Simulation summary

At the GGA-PBEsol level, tetragonal Y$_{2}$O$_{2}$ClBr (P4mm) shows a volume per atom of 18.2 Å3/atom.

At the GGA-PBEsol level, hexagonal LuAuGe (P6$_{3}$mc) shows a volume per atom of 19.5 Å3/atom. When it is measured, the volume is 19.68 Å³/atom (diffraction).

According to DFT-LDA, Y2InN (P63/mmc) (remark: doubtful: it includes the strain energy of another functional's geometry) has a formation energy of -1.30 eV/atom.

At the GGA-PBEsol level, cubic Hf$_{3}$MoN (Pm$\bar{3}$m) shows a ν (Hill average) of 0.301, an aggregate compressional wave velocity V$_{P}$ of 4.865 km/s, a speed of sound (shear waves, polycrystal) of 2.597 km/s and a Θ$_{D}$ (elastic) of 338.2 K.

At the r²SCAN level, orthorhombic CdMgSTe (Pmm2) ((100) biaxial strain, ε = -0.75%) shows a volume per atom of 28.6 Å3/atom.

At the GGA-PBEsol level, BaSr3CaO5 (Cm) shows a mean high-frequency relative permittivity of 3.990 and an orientationally averaged refractive index in the long-wavelength limit of 1.998.

According to GFN1-xTB (tight binding), rhombohedral graphite (carbon) (R$\bar{3}$m) ([1$\bar{1}$00]–[11$\bar{2}$0] shear strain: +1.12%) has a lowest zone-center optical phonon frequency (negative if imaginary) of 764.0 cm-1.

At the HSE level, Ba2AlNbO6 (Fm-3m) (at 3 GPa) shows a calculated electronic band gap of 4.50 eV.

According to GGA-PBEsol, rhombohedral HgGeF$_{6}$ (R$\bar{3}$) has a ρ of 5.822 g cm⁻³, a mean nearest-neighbour distance of 1.877 Å, a unit cell dimension a of 5.193 Å, a unit-cell edge length c of 14.19 Å and a mean bond length between the Ge site and its 6 nearest neighbours of 1.816 Å.

According to MACE-MPA-0 (machine-learned potential), rhombohedral MgGa$_{2}$HfO$_{6}$ (R3) (uniaxially strained by -1.2% along [11$\bar{2}$0]) has a volume per atom of 10.8 Å3/atom.

At the HSE level, trigonal Ti$_{5}$WC$_{3}$ (P3m1) shows a formation energy of -0.67 eV/atom.

According to rSCAN, orthorhombic VAl (Cmmm) has a calculated electronic band gap of 0.00 eV.

At the vdW-DF2 level, rhombohedral niobium gallium carbide (R$\bar{3}$m) shows a volume per atom of 15.7 Å3/atom.

According to HISS, tetragonal AgCuAsO$_{4}$ (I$\bar{4}$) ([100]–[001] shear strain: +4.5%) has a calculated electronic band gap of 3.88 eV.

According to rev-vdW-DF2, hexagonal SrAuSi (P$\bar{6}$m2) has an electronic density of states near the Fermi level (within about 0.2 eV) of 0.538 states/eV per atom and a mean magnitude of the group velocity on the Fermi surface of 5.528 10⁵ m/s.

At the MACE-MPA-0+D3(BJ) (machine-learned potential) level, monoclinic LuSbCl$_{6}$ (C2) shows a G$_{Hill}$ of 5.78 GPa, an aggregate Young's modulus Y (VRH) of 14.71 GPa and a ν (Hill average) of 0.273.

According to MACE-MPA-0 (machine-learned potential), LaY3C8 (Immm) has a formation energy of -0.25 eV/atom.

According to SevenNet-0 (machine-learned potential), Cu2Sb-type MnAlGe (P4/nmm) (+1% uniaxial strain along [001]) has a volume per atom of 15.1 Å3/atom. Experimentally, unstrained MnAlGe (P4/nmm) has a volume of 15.15 Å³/atom (diffraction).

At the r²SCAN level, Ba4ZnO5 (I4) shows a formation energy of -2.39 eV/atom.

At the GGA-PBEsol level, monoclinic CsRbCu$_{2}$BrCl$_{3}$ (Cm) (remark: without LO-TO splitting) shows a maximum zone-center phonon frequency (no LO-TO splitting) of 244 cm-1.

At the r²SCAN level, orthorhombic HfCuGaAl (Pmmm) shows a unit cell dimension a of 3.916 Å, a unit-cell parameter b of 3.948 Å, a unit-cell edge length c of 4.051 Å, a ρ of 8.981 g cm⁻³ and a mean nearest-neighbour distance of 2.780 Å.

According to MN12-SX, orthorhombic nickel monosilicide (Pmmn) has an electronic density of states near the Fermi level (within about 0.2 eV) of 0.191 states/eV per atom and a mean magnitude of the group velocity on the Fermi surface of 7.741 10⁵ m/s.

According to BEEF-vdW, triclinic Mo$_{8}$FeW (P$\bar{1}$) (remark: not the ground state) has a volume per atom of 15.6 Å3/atom.

At the r²SCAN+D3(BJ)-ATM level, InAl3PAs3 (Pmm2) (-3% uniaxial strain along [010], other dimensions held) (remark: without LO-TO splitting) shows a maximum zone-center phonon frequency (no LO-TO splitting) of 441 cm-1.